Calculations on S replacing Cl in a sheet of Cl2 Mn1 O2 Sn2 (sublattice concentration 1/10) with HSE (remark: not the ground state) yield an ionization potential of 5.67 eV. Calculations on Ge replacing In in Al1 In1 La1 in P31m (sublattice concentration 1/9) with r2SCAN+SOC (remark: doubtful: it includes the strain energy of another functional's geometry) yield a substitution energy of 0.23 eV. With HSE, we obtain for NaAgGa2Te4 in I-42m a volume of 32.4 Å³/atom. With r2SCAN+D4, we obtain for Al replacing In (site 1 of 2) in ordered In$_{0.5}$Ga$_{0.5}$N in Cc (sublattice concentration 1/12) (remark: doubtful: the cell isn't fully relaxed) a calculated widest gap near the Fermi level of 1.058 eV and a calculated gap between filled and empty levels of 1.058 eV. Experimentally, In0.5Ga0.5N (alloy, wurtzite, P63mc) has a band gap of 1.75 eV (film, 295 K, optical absorption). Calculations on Sb replacing Se (next to 1 Cu and 2 In) in Al1 Cu1 In4 Se8 in P$\bar{4}$2m (sublattice concentration 1/16) with GGA-PBEsol yield a substitution energy of 1.41 eV. With PET-MAD-S 1.6 (machine-learned potential), we obtain for Nb3V3Mo6Si4 in P1 a volume of 14.6 Å³/atom. With r²SCAN, we obtain for a neutral missing Zn atom in Cd2 Hg1 Te4 Zn1 in Pmm2 (32-atom cell, chemical potentials of the pure elements) (remark: doubtful) a formation energy of 2.34 eV. Calculations on a neutral missing Zr atom (site 1 of 2) in ordered Zr$_{0.6}$Ti$_{0.4}$N in I4/mmm (50-atom cell, chemical potentials of the pure elements) with PET-OMat-S (machine-learned potential) yield a formation energy of 3.15 eV. With GGA-PBEsol, we obtain for Ga6 Pu1 in P4/nbm (remark: not the ground state) a lattice constant a of 5.839 Å and a lattice constant c of 7.593 Å. In the lab, Ga6 Pu1 (P4/nbm) shows a = 5.942, c = 7.617 Å (Ga6Pu type). With OFR2, we obtain for the Ca2 Hf3 O8 (100) surface in C2/m (d$_{slab}$ = 10.5 Å) (remark: doubtful: it includes the strain energy of another functional's geometry) a surface energy of 0.83 J/m2. Calculations on TiIrGa5 in P4/mmm with PBEsol+DMFT yield a largest lasting moment of a d shell in the paramagnet of 0.219 μB and a largest instantaneous moment of a d shell of 1.655 μB. Calculations on Bi substituting for Se (site 5 of 7) in Hf2Ta2Se7Te in Pm (1 in 14) with rVV10 yield a substitution energy of 2.14 eV.